zinc-blende SiGe (at 1 gigapascals) was studied in GFN1-xTB (tight binding), where its mean electron mass equals 0.30 m_e.
Within DFT-LDA, AgCd (space group Pm-3m, cubic) (ε_[111] = -1.2%, uniaxial) is found to have a resistivity times mean free path, ρλ (in the basal plane) of 8.796 10⁻¹⁶ Ω m², a resistivity times mean free path, ρλ (along c) of 8.703 10⁻¹⁶ Ω m², an energy relative to the unstrained cell of 1.690 meV/atom and a uniaxial stress, positive in tension of -2.477 GPa.
rock-salt BaS (space group Fm-3m) was studied in rSCAN, where its volume equals 33.3 Å³/atom. In experiments on it, the volume is 32.58 Å³/atom (diffraction).
beta1-NiZn was studied in DFT (PBEsol), where its volume equals 11.5 Å³/atom. Measurements on it find a volume of 12.19 Å³/atom (diffraction).
Li (space group Fm-3m, cubic) was studied in PET-OMAD-S (machine-learned potential), where its volume equals 20.2 Å³/atom. When it is measured, the volume is 21.35 Å³/atom (diffraction).
rock-salt ZrC (space group Fm-3m) (+0.75% biaxial strain in the (001) plane) was studied in PBEsol+SOC, where its density of states within about 0.2 eV of the Fermi level equals 0.150 states/eV per atom and its mean Fermi velocity equals 5.381 10⁵ m/s.
zinc-blende CdTe (space group F-43m, cubic) was studied in DFT (PBEsol), where its elastic constant C44 equals 19.71 GPa, its Poisson's ratio (Hill average) equals 0.349, its longitudinal speed of sound in a polycrystal equals 3.232 km/s, its transverse speed of sound in a polycrystal equals 1.558 km/s and its elastic Debye temperature equals 160.4 K. As measured, it has a C44 of 19.94 GPa (zincblende, 298 K), a Poisson's ratio of 0.41 (zincblende), a longitudinal speed of sound of 3.08 km/s, a transverse speed of sound of 1.7 km/s (zincblende, 300 K) and a Debye temperature of 163 K (sphalerite, 0 K).
cubic CdSe (space group F-43m, cubic) (ε_[001] = -2.4%, uniaxial) was studied in GW (G₀W₀@PBE), where its calculated smallest direct gap equals 1.204 eV. In the lab, unstrained CdSe (zincblende, F-43m) shows a band gap of 1.7 eV (300 K).
Within DFT (PBEsol), ScAg2Al (space group Fm-3m, cubic) is found to have a volume of 17.3 Å³/atom. Measurements on it find a volume of 17.68 Å³/atom (diffraction).
Within HSE06 hybrid DFT, K2NaScF6 (space group Fm-3m, cubic) (fixed K2NaAlF6 cell) is found to have a calculated smallest direct gap of 9.884 eV.
Within GW (G₀W₀@PBEsol), half-Heusler ScNiSb (space group F-43m, cubic) is found to have a calculated band gap of 0.62 eV. When it is measured, the band gap is 0.38 eV (Arrhenius fit of resistivity).
Within rev-vdW-DF2, K2PdCl4 (space group P4/mmm, tetragonal) is found to have a volume of 28.7 Å³/atom. In the lab, K2PdCl4 (P4/mmm) shows a volume of 28.77 Å³/atom (diffraction).
ScRh (space group R-3m) was studied in LDA (VWN), where its calculated band gap equals 0.00 eV. Experimentally, ScRh (CsCl type, Pm-3m) has a band gap of 0 eV (a metal, no gap).
Al2TaRu3 (space group P4/mmm, tetragonal) was studied in r2SCAN meta-GGA, where its elastic constant C33 equals 417.4 GPa, its elastic constant C44 equals 110.0 GPa, its Drude plasma energy (mean over directions) equals 4.949 eV, its Drude plasma energy (in the basal plane) equals 5.066 eV, its Drude plasma energy (along c) equals 4.708 eV and its resistivity times mean free path, ρλ (mean over directions) equals 14.23 10⁻¹⁶ Ω m².
KLiTe (space group P4/nmm) (-1% uniaxial strain along [001]) was studied in DFT (PBEsol), where its calculated band gap equals 2.53 eV.
In3BN4 (space group R-3m, rhombohedral) was studied in DFT (PBEsol) (remark: without LO-TO splitting), where its top optical phonon equals 662 cm-1.